[MS2] double hexagonal close-packed lanthanum: isotropic shear modulus = 15.9 GPa, isotropic Young's modulus = 39.2 GPa, isotropic Poisson's ratio = 0.230, elastic constant C11 = 47.4 GPa, elastic constant C12 = 17.2 GPa, elastic constant C13 = 9.0 GPa [lab value: shear modulus = 15 GPa (α, hexagonal), Young's modulus = 38.2 GPa, Poisson's ratio = 0.28 (dhcp, 300 K)]
[HISS] YAG garnet, using the r²SCAN-relaxed structure: theoretical least direct gap = 7.13 eV [lab value: band gap = 8.0 eV]
[PBE+D3] tetragonal spinel manganese(II,III) oxide (remark: D3 may have made this false): theoretical least direct gap = 0.83 eV
[MS2] NaVSi2O6 pyroxene: formation energy = -2.67 eV per atom
[r2SCAN0] Ca2Ge (Pnma): lattice constant a = 7.683 Å, lattice constant b = 4.832 Å, lattice constant c = 9.013 Å [lab value: a = 7.734, b = 4.834, c = 9.069 Å (diffraction, on the paper's own axes)]
[PBEsol] Tm2ZnS4 (Pnma): lattice constant a = 13.197 Å, lattice constant b = 7.693 Å, lattice constant c = 6.203 Å [lab value: a = 13.308, b = 7.769, c = 6.285 Å (diffraction, on the paper's own axes)]
[optB88-vdW] β1-trinickel silicide: lattice constant a = 3.509 Å [lab value: a = 3.5 Å (L1_2)]
[optB86b-vdW] LiBaB9O15 (R-3c): formation energy = -2.64 eV per atom